DFT results

formula  space group  case  method  remark  mean atomic volume [Å³/atom]  observed
WMoO6  P4cc  -  r²SCAN  -  13.6  -
In3Sc2YN6  Cm, No. 8  -  MACE-MPA-0 (machine-learned potential)  -  12.8  -
GaInO3  Pnma, No. 62  -  r²SCAN  -  10.6  GaInO3 (P63/mmc): volume 11.42 Å³/atom (diffraction)
SnFe3  P63/mmc, No. 194  FM  PBEsol  -  13.2  SnFe3 (P63/mmc): volume 13.98 Å³/atom (diffraction)
InBAs2  R3m, No. 160  -  LDA  -  20.3  -
CoZnTe2  P3m1  -1.5% biaxial strain in the (11-20) plane  PBE  -  26.6  -
Ta3Nb5P8  P3m1  -  PBEsol  -  15.5  -
ZnS  P63mc, No. 186  +1.6% equibiaxial strain in (0001)  r²SCAN  -  20.0  unstrained ZnS (16-layer polytype, P63mc): volume 19.78 Å³/atom (diffraction)
rock-salt LiCl  Fm-3m  -  PET-OMAD-S (machine-learned potential)  -  16.2  volume 17.00 Å³/atom (diffraction)
Ga4ZnCdO8  F-43m, No. 216  -2.4% equibiaxial strain in (110)  PBEsol  -  10.7  -
Ga2SeS  P63mc  -2% uniaxial strain along [1-100]  PBE+D3  -  23.6  -
LaMg2  P63/mmc, No. 194  -  MACE-MPA-0 (machine-learned potential)  -  28.1  LaMg2 (Fd-3m): volume 28.14 Å³/atom (diffraction)
Ni3Sn2Sb2  Cm  -0.8% biaxial strain in the (001) plane  PBEsol  -  17.6  -
Mg2SSe  P3m1, No. 156  -  PET-MAD-S 1.6 (machine-learned potential)  -  24.5  -
tetragonal MnCuAs  -  -  PBE  -  14.5  -
AlGaP2  P3m1  -  GFN1-xTB (tight binding)  -  21.9  -
delafossite AgScO2  R-3m  -  SevenNet-0 (machine-learned potential)  -  14.2  -
Zr2Hf3S5Te5  P3m1, No. 156  +1.5% equibiaxial strain in (0001)  r2SCAN+D3(BJ)  -  27.0  -
rhombohedral TiBaO3  R3m, No. 160  -  MACE-MPA-0 (machine-learned potential)  -  13.5  volume 12.84 Å³/atom (diffraction)
Zr2SrBaO6  R3m, No. 160  -  MACE-MPA-0+D3(BJ) (machine-learned potential)  -  14.9  -
gamma′-Fe4C  Pm-3m, No. 221  FM  PBE  -  10.8  -
PdHf2  I4/mmm, No. 139  -  PBEsol  -  18.7  volume 19.48 Å³/atom (diffraction)
C54 TiSi2  Fddd, No. 70  +0.5% equibiaxial strain in (001)  SevenNet-l3i5 (machine-learned potential)  -  14.3  unstrained TiSi2 (Fddd): volume 14.14 Å³/atom (diffraction)
ScAgTe2  I-42d, No. 122  P = 1 GPa  PBE  -  33.7  -
TiO2(B)  C2/m  +1.5% biaxial strain in the (100) plane  rigid-ion Morse (force field)  doubtful: it relaxed to a cell whose proportions differ from the given one's by over 8%  12.3  unstrained TiO2 (P42/mnm): volume 10.41 Å³/atom (diffraction)
MnSe2  Pa-3, No. 205  -  LDA  -  15.8  -
TaNb2P3  Cm  Cm order with 25% unlike pairs  PBEsol  -  15.5  -
ScInO3  R3c  -4.5% biaxial strain in the (0001) plane  r²SCAN  -  11.7  -
PbMgLi2  Fm-3m, No. 225  -  PET-MAD-S 1.6 (machine-learned potential)  -  19.3  volume 19.49 Å³/atom (diffraction)
Ni4CoSi10  C2/m, No. 12  -1.5% uniaxial strain parallel to [010]  PBE  -  13.2  -
Pb2MnSr  I4/mmm, No. 139  -  PET-OMat-S (machine-learned potential)  not the ground state  30.9  -
BAl3N4  P-43m, No. 215  -  PBE  -  9.4  -